Computed values

r²SCAN run on tr6-CaGe2 finished: mean atomic volume = 23.4 Å³/atom
MACE-MPA-0 (machine-learned potential) run on orthorhombic CaZnO2 [Cmmm] finished: compression modulus = 83 GPa
r²SCAN run on hexagonal Pt3Pd3GeSi2 [P-62m], (0001) biaxial strain, ε = +3.6% finished: electronic density of states near the Fermi level (within about 0.2 eV) = 0.176 states/eV per atom, E(ε) − E(0) = 19.36 meV atom⁻¹, mean in-plane stress σ∥ (positive = tensile) = 4.879 GPa
DFT-LDA run on monoclinic ordered PdNi3Ge0.5Si3.5 [Pm] (remark: doubtful: it includes the strain energy of another functional's geometry) finished: formation energy from the elements = -0.56 eV atom⁻¹
GGA-PBE run on B2 CoFe finished: electronic density of states near the Fermi level (within about 0.2 eV) = 0.680 states/eV per atom, mean carrier speed at the Fermi energy = 4.016 10⁵ m/s, spin polarization near the Fermi level = -55.79 %, maximum local spin moment = 2.770 μ_B [measured: ordered moment = 3.05 μB (ordered CsCl type, for Fe, approximate)]
GGA-PBE run on hexagonal TiCu [P-6m2] finished: mean atomic volume = 14.5 Å³/atom [measured: TiCu (P4/mmm): volume = 14.08 Å³/atom (diffraction)]
DFT-LDA run on Ba4MgCdSn2 [R-3m] (remark: doubtful: it includes the strain energy of another functional's geometry) finished: formation energy from the elements = -0.47 eV atom⁻¹
vdW-DF-C09 run on rhombohedral NiBr2 [R-3m], (0001)-plane biaxial strain: +2.4%, cell clamped out of plane finished: maximum local spin moment = 1.365 μ_B, E(ε) − E(0) = 9.088 meV atom⁻¹, mean in-plane stress σ∥ (positive = tensile) = 2.572 GPa [measured: unstrained NiBr2 (R-3m): ordered moment = 2 μB (for Ni)]
GGA-PBE run on Si2GeO6 [C2], +1.5% uniaxial strain along [100] finished: calculated min. direct gap = 4.710 eV
r²SCAN run on orthorhombic Tl2CoFeF7 [Imma] finished: maximum local spin moment = 4.250 μ_B
r2SCAN+D3(BJ) run on ZrCl4 [P2/c], at 8 GPa finished: mean atomic volume = 21.4 Å³/atom [measured: ZrCl4 (P2/c) at ambient pressure: volume = 27.82 Å³/atom (diffraction)]
TPSS run on rhombohedral Ni3B [R-3c] (remark: doubtful) finished: electronic density of states near the Fermi level (within about 0.2 eV) = 0.438 states/eV per atom
r²SCAN run on monoclinic Hf2N2O [P2] finished: total-energy difference E − E(ordered P2/c) = 2.991 meV atom⁻¹
HSE06@PBE run on cubic ordered Ga0.25Al0.75N [P-43m], (001) biaxial strain, ε = +1% finished: calculated min. direct gap = 4.497 eV [measured: Ga0.25Al0.75N (alloy, wurtzite, P63mc): band gap = 5.25 eV (film, 300 K, deep-UV photoluminescence)]
GGA-PBEsol run on orthorhombic Al3As2Sb [C2221] finished: formation energy from the elements = -0.31 eV atom⁻¹
PBE+D3(BJ) run on TiSeTe [P-3m1], -1% biaxial strain in the (0001) plane finished: lattice constant a = 3.529 Å, lattice parameter c = 12.96 Å, mass density = 6.044 g/cc, avg. NN distance rNN = 2.616 Å, shortest Te nearest-neighbour distance = 2.792 Å, longest Te bond length in the first coordination shell = 2.792 Å [measured: unstrained TiSeTe (CdI2 type, P-3m1): density = 5.79 g/cm³ (X-ray diffraction)]